First-principles data

GeC in P6₃mc, hexagonal, in the unit cell of SiC by PBE0 -> calculated bandgap 3.85 eV
Sb₂SeTe₂, 2D form by optB88-vdW -> calculated bandgap 0.83 eV
RbKHgO₂ (rubidium potassium mercury oxide) in I4mm, tetragonal by PBE0@PBE -> calculated bandgap 4.29 eV
ZnSiN₂ in R3m, rhombohedral, at p = 5 GPa by HSE06 hybrid DFT -> calculated bandgap 2.19 eV
Pd₄InGa intermetallic in P6̄m2, hexagonal by DFT-LDA -> calculated bandgap 0.00 eV
Pb6SeTe5 in C2/m, +1.2% biaxial strain in the (100) plane by HSE06@PBE -> calculated bandgap 0.97 eV
SnSi₄Ge₅ in I4̄, tetragonal by HSE06@PBE -> calculated bandgap 1.08 eV
Sr₆CN₂Te in P4/mmm, tetragonal, at p = 6 GPa by HSE06@PBE -> calculated bandgap 0.81 eV
SiO₂ in Fddd, orthorhombic, +1% biaxial (001) strain at constant perpendicular cell length by HSE06@PBE -> calculated bandgap 7.42 eV [observed: unstrained SiO2 (amorphous, fused silica): band gap 8.9 eV]
SnGeO2 in Cmc21, at 1.5 GPa by HSE06@PBE -> calculated bandgap 2.13 eV
Sn₃Si (tin silicide) in P4̄m2, tetragonal, +1.6% uniaxial strain parallel to [110] by r2SCAN meta-GGA -> calculated bandgap 0.00 eV
ZrNi₃ intermetallic in Pm3̄m, cubic, in the unit cell of TiNi₃ by r2SCAN+rVV10 -> calculated bandgap 0.00 eV
Y₂CsCAs in P4mm, tetragonal, under biaxial strain of -1% in the (001) plane by DFT (PBE) -> calculated bandgap 0.40 eV
In6AsSb5 in Cm by rSCAN -> calculated bandgap 0.00 eV
2H-MoTe₂ by r2SCAN+rVV10 -> calculated bandgap 0.87 eV [observed: band gap 1.0 eV (indirect, bulk)]
AuCuSnBi intermetallic in P3m1, trigonal, under biaxial strain of +1% in the (112̄0) plane by DFT (PBE) -> calculated bandgap 0.00 eV
SnPtS₄ (tin platinum sulfide), 2D form, uniaxial strain ε_xx = +2%, x ∥ shortest lattice vector by HSE06 hybrid DFT -> calculated bandgap 2.22 eV
2H-ZnSe, +1.5% biaxial (0001) strain at constant perpendicular cell length by PBE+D3(BJ) -> calculated bandgap 1.28 eV [observed: unstrained ZnSe (wurtzite, P63mc): band gap 2.8 eV]
CuGaO₂ (copper gallium oxide) in P3m1, trigonal, at p = 2 GPa by DFT (PBE) -> calculated bandgap 0.00 eV [observed: CuGaO2 (delafossite) at ambient pressure: optical gap 3.6 eV (direct absorption edge)]
K₂As₂SnS₆ in P3̄, trigonal by HSE06@PBE -> calculated bandgap 2.01 eV [observed: band gap 1.89 eV (powder, diffuse reflectance)]
ZrSn₂SiGe₄ in Pm, monoclinic by HSE06 hybrid DFT -> calculated bandgap 0.38 eV
SnCdMgGeO₆ in R3, rhombohedral, under biaxial strain of -1.5% in the (0001) plane by PBE0@PBE -> calculated bandgap 4.09 eV
InGa₂P₃ (indium gallium phosphide) in P3m1, trigonal, under biaxial strain of -3.6% in the (112̄0) plane by HSE06@PBE -> calculated bandgap 1.45 eV
rutile GeO₂, under biaxial strain of -1% in the (001) plane by DFT (PBE) -> calculated bandgap 1.49 eV [observed: unstrained GeO2 (rutile, P42/mnm): band gap 4.68 eV]